First-principles data

Calculations on NiFeGe [P6̄2m, no. 189] with mBEEF (remark: doubtful: it includes the strain energy of another functional's geometry) yield a ΔE_f of -0.22 eV atom⁻¹. With optB88-vdW, we obtain for Pt5Te [C2/m] a near-Fermi-level density of states (DOS, window half-width ≈ 0.4 eV) of 0.870 states/eV per atom. With vdW-DF3-opt1, we obtain for the (110) face of In₂SeS [Pmn2₁, no. 31] (11.4 Å thin film) (remark: doubtful: it includes the strain energy of another functional's geometry) a surface energy γ of 0.81 J m⁻². With hybrid DFT (HSE06), we obtain for a neutral S vacancy defect (site 1 of 2) in Cu₂SrGeS₄ [P3₂21, no. 154] (vs. pure elements, 24 atoms/cell) (remark: doubtful: it includes the strain energy of another functional's geometry) an E_form of 2.06 eV. With DFT (LDA), we obtain for the (100) face of RhIrBaB₂ [I4̄m2, no. 119] (7.8 Å thin film) a work function of 3.97 eV. Calculations on hexagonal gallium(II) sulfide with rev-vdW-DF2 yield a mean atomic volume of 21.7 Å^3/atom. Measurements on it find a volume of 21.57 Å³/atom (diffraction). Calculations on the (001) face of In₆Zr₅Hf [Immm, no. 71] (6.6 Å thin film) with DFT (PBEsol) yield a near-Fermi-level density of states (DOS, window half-width ≈ 0.2 eV) of 1.222 states/eV per atom. Calculations on a Zn-for-Cu substitution (site 1 of 2) in BiCu₃Se₄ [Pmn2₁, no. 31] (on 1 of 12 sublattice sites) with DFT (r2SCAN) yield a substitution energy E_sub of -1.01 eV.